SnTeS4 in P-1
functional: HSE06+D3(BJ)
calculated Eg^dir: 1.513 eV

Mg2SnSiN4 in #121, +1% strain along the [001] axis, no transverse cell relaxation
functional: HSE
calculated Eg^dir: 3.206 eV
median of the optical transition energies: 8.927 eV
energy relative to the unstrained structure: 0.863 meV per atom
axial stress under uniaxial loading (tensile positive): 2.499 GPa

LaSO in Cmce
functional: HSE
calculated Eg^dir: 3.134 eV
median of the optical transition energies: 8.156 eV

NaTaS3 in Pnma, at 3 GPa
functional: HSE
calculated Eg^dir: 0.303 eV

Sr2TeSe2 in #139
functional: GGA-PBEsol
calculated Eg^dir: 1.442 eV

Pb4Cd2O4BrCl3 in #1, -0.75% biaxial strain parallel to (010)
functional: r2SCAN+rVV10+SOC
calculated Eg^dir: 2.719 eV

KRbLa2O4 in P-6m2
functional: evGW@r2SCAN
calculated Eg^dir: 6.228 eV

SiH2Br2 in #15
functional: HSE06+D3
calculated Eg^dir: 6.239 eV
orientationally averaged effective hole mass (harmonic average): 3.351 m₀

C2H3N in #36, P = 3 GPa
functional: DFT-LDA
calculated Eg^dir: 6.209 eV

LiAlSe2 in #160
functional: PBE0
calculated Eg^dir: 2.391 eV
experimental value: LiAlSe2 (Pna21): band gap = 3.6 eV (powder, optical band gap)

Rb3K3Cd6AsP5 in #157
functional: GGA-PBEsol
calculated Eg^dir: 0.199 eV

CsBe4As3 in #123, ε_[001] = +1.5%, uniaxial
functional: B3PW91
calculated Eg^dir: 1.840 eV

CuZnHgBTe4 in I-4
functional: HSE
calculated Eg^dir: 1.107 eV
orientationally averaged effective hole mass (harmonic average): 0.220 m₀

Ga2TeSe in P63mc
functional: HSE06+D3
calculated Eg^dir: 1.319 eV
experimental value: GaTe0.5Se0.5 (alloy, monoclinic, C2/m): band gap = 1.8 eV (nanostructure, photoluminescence)

CaS2C2O6F6 in #148
functional: TASK
calculated Eg^dir: 9.175 eV

Sn5STe4 in #166
functional: AK13
calculated Eg^dir: 0.227 eV

Zn3S2Se in #186, P = 6 GPa
functional: GW (G0W0 from r2SCAN)
calculated Eg^dir: 3.346 eV

C14H12N2S4 in #2, P = 8 GPa
functional: HISS
calculated Eg^dir: 1.458 eV

AgHg2GaS2Se2 in #8
functional: HSE
calculated Eg^dir: 0.680 eV

Ge2Bi2S5 in #8
functional: evGW0@r2SCAN
calculated Eg^dir: 0.982 eV

S in P21/c, -1.2% biaxial strain in the (100) plane
functional: r2SCAN+D3(BJ)
calculated Eg^dir: 2.587 eV

Al6N5As in #146, -1% biaxial strain parallel to (0001)
functional: HSE
calculated Eg^dir: 3.367 eV
orientationally averaged effective hole mass (harmonic average): 0.880 m₀
energy relative to the unstrained structure: 3.061 meV per atom
average in-plane stress (tensile positive): -4.099 GPa

In4AlP3As2 in I-4m2
functional: r2SCANh
calculated Eg^dir: 1.544 eV

C2H7N3O2 in #2, P = 1 GPa
functional: HSEsol
calculated Eg^dir: 5.087 eV

half-Heusler LuNiSb in F-43m
functional: r²SCAN
calculated Eg^dir: 1.267 eV

Pb6S2SeTe3 in #12, -0.75% biaxial strain parallel to (001)
functional: r²SCAN
calculated Eg^dir: 0.879 eV

Hf4TiSSe9 in #8
functional: HSE06+D3
calculated Eg^dir: 1.010 eV

Cs4Au2AsP in #38, ε_[100] = -1.6%, uniaxial
functional: TASK
calculated Eg^dir: 1.774 eV

BeP2 in #14, P = 2.5 GPa
functional: HSE
calculated Eg^dir: 1.774 eV

Bi4S3Te3 in #8, +1.5% biaxial strain parallel to (0001)
functional: rev-vdW-DF2
remark: doubtful: it relaxed to a cell whose proportions differ from the given one's by over 8%
calculated Eg^dir: 0.262 eV
experimental value: unstrained Bi2Te1.5S1.5 (alloy, R-3m): band gap = 0.2 eV (ARPES at 10-80 K)

Sr2In3GaO8 in #166
functional: HSE
calculated Eg^dir: 3.283 eV

Na3LiSe4 in #38
functional: r²SCAN
calculated Eg^dir: 1.663 eV